Within DFT (r2SCAN), TiNbV2N4 in P4/mmm (-1% biaxial strain in the (110) plane) is found to have a length of lattice vector a of 2.988 angstrom, a c lattice constant of 8.364 angstrom, a ρ of 6.643 g cm⁻³, an avg. NN distance r_NN of 2.061 angstrom, a minimum distance from Ti to its nearest neighbors of 2.049 angstrom and a longest Ti bond length in the first coordination shell of 2.129 angstrom.

Within HSE06+D3(BJ), C2I4O2Pt2 in C2/c is found to have a calculated minimum direct band gap of 2.688 eV.

WOBr2I2 in P1 was studied in r²SCAN+rVV10 (remark: doubtful), where its harmonic mean of the directional hole effective masses equals 1.252 m_0.

strontium chromium fluoride (SrCrF6) in No. 166 was studied in DFT (LDA) (remark: doubtful: it includes the strain energy of another functional's geometry), where its ΔH_f equals -3.2 eV/atom.

indium silver antimonide (In2AgSb) in No. 38 (same cell size and shape as In2AuSb) was studied in OFR2, where its calculated energy gap equals 0.0 eV.

MnPdSeS3 in Cm was studied in r²SCAN+rVV10, where its calculated energy gap equals 0.0 eV.

Within rSCAN, RhSn2 intermetallic in No. 225 is found to have an average volume per atom of 21 Å3/atom. Experiment gives RhSn2 (I4/mcm) a volume of 19.37 Å³/atom (diffraction).

Within hybrid DFT (HSE06), Na2OsCl6 in R-3 (-0.5% biaxial strain in the (0001) plane) (remark: doubtful) is found to have a calculated energy gap of 1.5 eV.

Within DFT (r2SCAN), Pt2PbGa2 intermetallic in No. 194 is found to have an average volume per atom of 19 Å3/atom.

TlHF2 in P63/mmc was studied in hybrid DFT (HSE06), where its calculated minimum direct band gap equals 5.640 eV, its harmonic mean of the directional hole effective masses equals 2.882 m_0, its G_H equals 3.59 GPa, its E_Hill equals 10.17 GPa, its elastic tensor component C11 equals 25.28 GPa and its elastic tensor component C12 equals 16.20 GPa.

Within SevenNet-0 (machine-learned potential), vanadium cobalt nickel silicide (VCoNiSi3) in No. 160 (+1.5% [1-100] uniaxial strain) is found to have an average volume per atom of 13 Å3/atom.

Within HISS, Ca4Ni4Cd intermetallic in No. 12 (same cell size and shape as Ca4Ni4Ga) is found to have a calculated energy gap of 0.0 eV.

Within PET-OMat-S (machine-learned potential), zirconium aluminum gallium nitride (Zr12Al5GaN6) in No. 189 is found to have a ΔH_f of -1.1 eV/atom.

Within DFT (PBEsol), MgLu3Rh3Zn2 intermetallic in No. 38 is found to have a density of states within about 0.2 eV of the Fermi energy of 0.504 states/eV per atom.

Within DFT (r2SCAN), Ta3Ru3Pd2 in Pmmm (-1.5% biaxial strain in the (100) plane) is found to have an average volume per atom of 15 Å3/atom.

Within SG4, Sn8Ge3Si5 in Pm is found to have a density of states within about 0.4 eV of the Fermi energy of 0.133 states/eV per atom.

Within DFT (LDA), Cr4CoNiB4 in Pmmm is found to have a calculated energy gap of 0.0 eV.

Within HISS, PtNi7 intermetallic in No. 187 is found to have a calculated energy gap of 0.0 eV.

Ta2Ti2S6TeSe in No. 8 was studied in DFT (PBEsol), where its average volume per atom equals 20 Å3/atom.

Within SevenNet-l3i5 (machine-learned potential), VRh7 intermetallic in No. 187 is found to have a G_H of 76.11 GPa, an E_Hill of 207.7 GPa, an elastic tensor component C11 of 382.4 GPa, an elastic tensor component C12 of 205.7 GPa, an elastic tensor component C13 of 184.8 GPa and an elastic tensor component C33 of 380.6 GPa.

Within DFT (r2SCAN), A15 V3Sn is found to have a bulk modulus B_0 of 176 GPa.

Within PET-MAD-S 1.6+D3(BJ) (machine-learned potential), Be2Zn3S5 in R3m is found to have a ΔH_f of -1.1 eV/atom.

ST12 carbon was studied in DFT (r2SCAN), where its ρ equals 3.547 g cm⁻³, its avg. NN distance r_NN equals 1.571 angstrom, its length of lattice vector a equals 3.799 angstrom, its c lattice constant equals 4.676 angstrom and its mean bond length between the C site and its 4 nearest neighbours equals 1.584 angstrom. In experiments on C (hexagonal diamond, P63/mmc), the density is 3.51 g/cm³ (theoretical density).

CrAs3Se6S2 in No. 12 was studied in mBEEF, where its calculated energy gap equals 0.0 eV.

Within DFT (r2SCAN), rubidium magnesium manganese fluoride (Rb2MgMnF6) in No. 123 (+1.5% equibiaxial strain in (001)) (remark: not the ground state) is found to have an average volume per atom of 14 Å3/atom.

Hf2VRu intermetallic in No. 123 was studied in TM (remark: not the ground state), where its density of states within about 0.2 eV of the Fermi energy equals 0.986 states/eV per atom, its average band velocity magnitude at E_F equals 2.696 10⁵ m/s, its spin polarization around the Fermi energy equals -25.58 % and its largest single-site spin moment (m_max) equals 1.593 μ_B.

Within vdW-DF-cx, molybdenum diphosphide (MoP2) in No. 205 is found to have a density of states within about 0.4 eV of the Fermi energy of 0.973 states/eV per atom, a spin polarization around the Fermi energy of 24.03 %, a largest single-site spin moment (m_max) of 1.540 μ_B and an energy per atom referenced to the C2/m structure of 802.1 meV atom⁻¹.

Within MACE-MPA-0+D3(BJ) (machine-learned potential), strontium zinc oxide (SrZn7O8) in No. 156 is found to have an elastic tensor component C44 of 25.72 GPa, a Hill-averaged Poisson ratio of 0.395, a longitudinal wave velocity of the polycrystalline aggregate of 5.399 km s⁻¹, a S-wave velocity of the polycrystalline material of 2.251 km s⁻¹ and an elastic Debye temperature θ_D of 321.6 K.

Within DFT (PBEsol), La4Ni6Rh2SiGe7 in I-42m is found to have a bulk modulus B_0 of 131 GPa.

Within r²SCAN+D3(BJ), In2Al2As3Sb in No. 42 (remark: doubtful: it includes the strain energy of another functional's geometry) is found to have a ΔH_f of -0.4 eV/atom.

LaBi in P4/mmm was studied in N12, where its density of states within about 0.2 eV of the Fermi energy equals 0.635 states/eV per atom, its G_H equals 17.42 GPa, its E_Hill equals 47.04 GPa, its elastic tensor component C11 equals 98.96 GPa, its elastic tensor component C12 equals 37.14 GPa and its elastic tensor component C13 equals 27.36 GPa.

Within DFT (r2SCAN), YV2Ru3 intermetallic in No. 123 is found to have an average volume per atom of 15 Å3/atom.